In experiments on CdIn2Te4 (I-4), the band gap is 1.2 eV (295 K, photocurrent spectroscopy).
Q: What does r2SCANh give for defect chalcopyrite CdIn2Te4?
A: The calculated band gap is 1.84 eV.

Task: estimate the DD-RSH-CAM with spin-orbit coupling result for Li2ZnGe (F-43m) (structure from r2SCAN relaxation).
Answer: calculated band gap 0.13 eV

Experimentally, Ru2Ge3 (P-4c2) has a band gap of 0.34 eV (high-temperature, thermal gap).
Q: What does r2SCANh give for Ru2Ge3 (P-4c2) (on the r2SCAN structure)?
A: The calculated band gap is 0.86 eV.

Q: What does r2SCAN+D3 give for Sr(N3)2 (Fddd)?
A: The calculated band gap is 4.12 eV.

Measurements on CuGaSe2 (I-42d) find a band gap of 1.68 eV (chalcopyrite).
Q: What does mTASK give for chalcopyrite CuGaSe2 (structure from r2SCAN relaxation)?
A: The calculated band gap is 1.11 eV.

As measured, CsYHgSe3 (Cmcm) has a band gap of 2.54 eV (orthorhombic, single crystal, (001) face, measured on (001) crystal face).
Q: What does r2SCAN with spin-orbit coupling give for CsYHgSe3 (Cmcm) (geometry optimized at the r²SCAN+rVV10 level)?
A: The calculated band gap is 1.80 eV.

Task: estimate the DD-r2SCANH with spin-orbit coupling result for RbBa2P5O15 (Pc) (on the r2SCAN structure).
Answer: calculated band gap 9.57 eV

Experimentally, Cr2N (P-31m) has a band gap of 0 eV (metallic, no gap).
Task: estimate the r2SCANh result for Cr2N (P-31m).
Answer: calculated band gap 0.00 eV

In the lab, TlInTe2 (I4/mcm) shows a band gap of 0.86 eV (indirect).
Task: estimate the r2SCANh result for tetragonal TlInTe2.
Answer: calculated band gap 1.36 eV

Q: What does BEEF-vdW give for zircon GdVO4?
A: The calculated band gap is 2.92 eV.

When BaMoO4 (I41/a) is measured, the optical gap is 4.5 eV (scheelite, powder, ball-milled 5 h at 500 rpm, crystallite size 24 nm, UV-Vis absorption).
Q: What does G0W0@r2SCAN give for scheelite-type BaMoO4 (I4_1/a) (structure from r2SCAN relaxation)?
A: The calculated band gap is 6.57 eV.

In experiments on SbAs (R3m), the band gap is 0 eV (metallic, no gap).
Task: estimate the HISS result for SbAs (R3m) (geometry optimized at the r²SCAN+rVV10 level).
Answer: calculated band gap 0.00 eV